HSE06 predicts that AgPtZn$_2$ in No. 225 has an atomic volume of 15.0 A^3/atom.

r²SCAN predicts that Ag$_3$BiInSn in No. 146 has an atomic volume of 22.7 A^3/atom.

rSCAN gives Ba$_2$O$_6$RuSc in No. 225 (remark: not the ground state) an atomic volume of 13.5 A^3/atom.

vdW-DF-cx gives InV$_2$ in No. 139 an atomic volume of 15.8 A^3/atom.

MACE-MPA-0 (machine-learned potential) predicts that Ba$_4$C$_2$CuLiO$_{10}$ in No. 121 has an atomic volume of 14.6 A^3/atom.

r²SCAN predicts that Cu$_3$Hf$_2$In$_6$La in No. 12 has an atomic volume of 20.8 A^3/atom.

PBEsol predicts that Zn2SeTe in P-4m2 (+0.5% uniaxial strain along [001]) has an atomic volume of 25.1 A^3/atom.

SevenNet-0 (machine-learned potential) gives CrSi$_2$ in No. 139 an atomic volume of 11.9 A^3/atom. In experiments on CrSi2 (P6422), the volume is 12.02 Å³/atom (diffraction).

MACE-MPA-0 (machine-learned potential) gives Ba3Ti2O7 in Fmm2 (at 7.5 GPa) an atomic volume of 13.9 A^3/atom.

PBEsol gives CsN$_3$ in No. 123 an atomic volume of 22.0 A^3/atom.

MS-B86bl predicts that AgAsCl$_6$Fr$_2$ in No. 225 (-1.2% biaxial strain in the (001) plane) has an atomic volume of 30.9 A^3/atom.

r²SCAN+SOC predicts that antiperovskite Ca$_3$OSn in No. 221 (-3% uniaxial strain along [111]) has an atomic volume of 22.1 A^3/atom. In experiments on unstrained Ca3OSn (Pm-3m), the volume is 22.59 Å³/atom (diffraction).

GFN1-xTB (tight binding) gives cubic BAs in F-43m an atomic volume of 13.1 A^3/atom. Measurements on BAs (F-43m) find a volume of 13.63 Å³/atom (diffraction).

HSE06 gives ordered K0.25Rb0.75SrBi in I4mm an atomic volume of 47.8 A^3/atom.

PBEsol predicts that Ge$_2$PbSn in No. 26 (+1.6% biaxial strain in the (001) plane) has an atomic volume of 30.7 A^3/atom.

PBEsol predicts that MoZn3 in P4/mmm has an atomic volume of 14.1 A^3/atom.

r²SCAN gives AsMnV in No. 129 an atomic volume of 14.9 A^3/atom. When it is measured, the volume is 14.97 Å³/atom (diffraction).

rVV10 predicts that FMnTe in No. 156 (remark: not the ground state) has an atomic volume of 20.4 A^3/atom.

r²SCAN+D3(BJ) predicts that Mg2SiO4 in P-3m1 has an atomic volume of 10.3 A^3/atom. When Mg2SiO4 (Pnma) is measured, the volume is 10.37 Å³/atom (diffraction).

PBEsol gives F$_5$LiORb$_2$Zr in No. 107 an atomic volume of 15.2 A^3/atom.

SCAN+rVV10 predicts that Ba$_4$Br$_3$H$_4$I in No. 107 has an atomic volume of 25.9 A^3/atom.

PET-OMat-S (machine-learned potential) gives Ag$_2$MnPbSe$_4$ in No. 121 an atomic volume of 28.1 A^3/atom.

r²SCAN gives Ca2Rh2Ag in Immm an atomic volume of 21.0 A^3/atom.

HSE06 predicts that palmierite-type Ba$_3$O$_8$V$_2$ has an atomic volume of 15.9 A^3/atom. Measurements on it find a volume of 15.88 Å³/atom (diffraction).